Simulation summary

DFT-PBEsol predicts that Ag2MgI4 in Cmmm has a bulk modulus B of 31 GPa.
DFT-HSE06 predicts that C40 CrSi2 (+2% uniaxial deformation along [11-20], cell otherwise fixed) has a mean NN distance of 2.441 Å, a shortest bond length from Si to its first coordination sphere of 2.435 Å and a distance from silicon to the furthest atom in its first coordination sphere of 2.556 Å.
SOGGA predicts that In4AsSb3 in I-42m has a Voigt–Reuss–Hill shear modulus of 21.71 GPa, an isotropic Young's modulus in the Voigt–Reuss–Hill (VRH) scheme of 56.47 GPa, a C11 of 66.29 GPa, a C12 of 37.64 GPa, a C13 of 37.77 GPa and a C33 of 66.08 GPa.
DFT-r2SCAN predicts that Hf2NbMn3 in R-3m has a C13 of 57.91 GPa, a C33 of 249.9 GPa, a C44 of 47.53 GPa, a maximum site-projected spin moment of 2.428 μ_B, a ν (Hill average) of 0.255 and a longitudinal acoustic velocity (polycrystalline average) of 4.526 km/s.
PET-MAD-S 1.6+D3(BJ) (machine-learned potential) gives Bi3SbSe2Te4 in Pm ((010)-plane biaxial strain: -2%) a V/N of 31.3 Å³ per atom.
TM gives Mo7Cu in I4/mmm a calculated energy band gap of 0.00 eV.
DFT-PBEsol predicts that Sr2Y4Au4ZnAgIn6 in Imm2 (cell parameters taken from Ca2Y4Au4ZnAgIn6) has a density of states N(E) averaged over approximately E_F ± 0.4 eV of 0.376 states/eV per atom.
DFT-r2SCAN gives Y2Co4Si3P in P4mm an a-axis lattice constant of 3.868 Å, a lattice constant c of 9.536 Å, a ρ of 6.155 g/cm³, a mean NN distance of 2.391 Å, a shortest bond length from P to its first coordination sphere of 2.217 Å and a distance from phosphorus to the furthest atom in its first coordination sphere of 2.458 Å.
PET-OMat-S (machine-learned potential) predicts that SrY4Te5 in R-3m has a V/N of 30.8 Å³ per atom.
Measurements on CaH2F4 (phase not stated) find a density of 2.613 g/cm³. DFT-HSE06 gives CaH2F4 in Fddd an a-axis lattice constant of 5.576 Å, a unit-cell edge length b of 10.12 Å, a lattice constant c of 10.73 Å, a ρ of 2.590 g/cm³ and a mean NN distance of 1.310 Å.
HSE06+D3(BJ) gives C34H28N4 in C2/m a calculated minimum direct band gap of 1.659 eV.
DFT-r2SCAN predicts that Co3Zn2B2 in Cmmm (remark: doubtful) has a frequency of the lowest Γ-point optical mode (negative values denote imaginary frequencies) of 117.4 cm⁻¹.
DFT-PBEsol predicts that Co4CuIn3 in P4/mmm has a V/N of 13.7 Å³ per atom.
r²SCAN+D3(BJ) gives C12H8N2Se4 in P-1 a V/N of 12.3 Å³ per atom.
DFT-r2SCAN gives Hf3CdC2 in P63/mmc a density of states N(E) averaged over approximately E_F ± 0.4 eV of 0.325 states/eV per atom.
HSE03 gives CrSbF6 in R-3 a maximum site-projected spin moment of 2.870 μ_B.
DFT-r2SCAN gives MgTiCuGa in Pmmm a ΔE_f of -0.22 eV per atom.
In the lab, unstrained NbCo2Al (Fm-3m) shows an ordered moment of 0.67 μB (for Co). vdW-DF-cx predicts that Heusler NbCo2Al in Fm-3m (-1% uniaxial strain along [001]) has a density of states N(E) averaged over approximately E_F ± 0.2 eV of 0.414 states/eV per atom, an average electron speed at the Fermi level of 2.820 10⁵ m/s, a spin polarization near the Fermi level of 31.64 % and a maximum site-projected spin moment of 0.991 μ_B.
DFT-HSE06 predicts that HfRhPtZn in I-4m2 has a density of states N(E) averaged over approximately E_F ± 0.2 eV of 0.224 states/eV per atom and an average electron speed at the Fermi level of 9.158 10⁵ m/s.
PBEsol+DMFT gives MgRh4ZnGa2 in P4/mmm (ordering with P4/mmm symmetry, 67% of pairs unlike) a largest paramagnetic-state d-shell local moment at long times of 0.026 μ_B, a maximum short-time (τ = 0) d-shell moment of 1.108 μ_B and a mass enhancement m*/m of 1.114.
rVV10+U+SOC gives Mg5VO6 in C2/m a maximum site-projected spin moment of 2.665 μ_B and a maximum on-site orbital magnetic moment (absolute value) of 0.027 μ_B.
SOGGA gives TaTiMn4B2 in Amm2 a density of states N(E) averaged over approximately E_F ± 0.2 eV of 0.869 states/eV per atom, a spin polarization near the Fermi level of -11.12 % and a maximum site-projected spin moment of 0.304 μ_B.
r²SCAN+SOC gives Ti3Al in Pm-3n a density of states N(E) averaged over approximately E_F ± 0.2 eV of 1.277 states/eV per atom.
In experiments on Mn2N (orthorhombic, Pbcn), the ordered moment is 1.6 μB (for Mn, 120 K). PBEsol+SOC gives Mn2N in P-31m (uud spin arrangement) a maximum site-projected spin moment of 1.837 μ_B, a maximum on-site orbital magnetic moment (absolute value) of 0.008 μ_B and an E − E(FM start) of -19.76 meV per Mn atom.
DFT-r2SCAN gives Mn2Ti3GaS8 in R-3m (remark: not the ground state; doubtful) a ΔE_f of -1.31 eV per atom.
HSE06+D3 gives C6H4BBrO2 in C2/c ((001)-plane biaxial strain: -2.25%) (remark: doubtful) a directionally averaged hole effective mass (harmonic mean) of 2.932 m_0.
rev-vdW-DF2 predicts that Al2TeSe in P3m1 has a ΔE_f of -0.53 eV per atom.
PET-OMAD-S (machine-learned potential) gives CaAsS3 in R-3 (remark: doubtful: it includes the strain energy of another functional's geometry) a ΔE_f of -0.83 eV per atom.
SevenNet-0 (machine-learned potential) predicts that BaCd4GeSi2 in P4/mmm has a bulk modulus B of 51 GPa.
DFT-PBEsol gives CoAl5 in P-62m a ρ of 3.754 g/cm³, a mean NN distance of 2.654 Å, an a-axis lattice constant of 4.756 Å, a lattice constant c of 4.376 Å and an average Co-site bond length (12 nearest neighbors) of 2.701 Å.
DFT-PBEsol predicts that LaAuInGa2 in Imm2 has a V/N of 21.7 Å³ per atom.
N12 gives PdPt2NiGe2 in P3m1 (at a pressure of 3 GPa) a V/N of 14.3 Å³ per atom.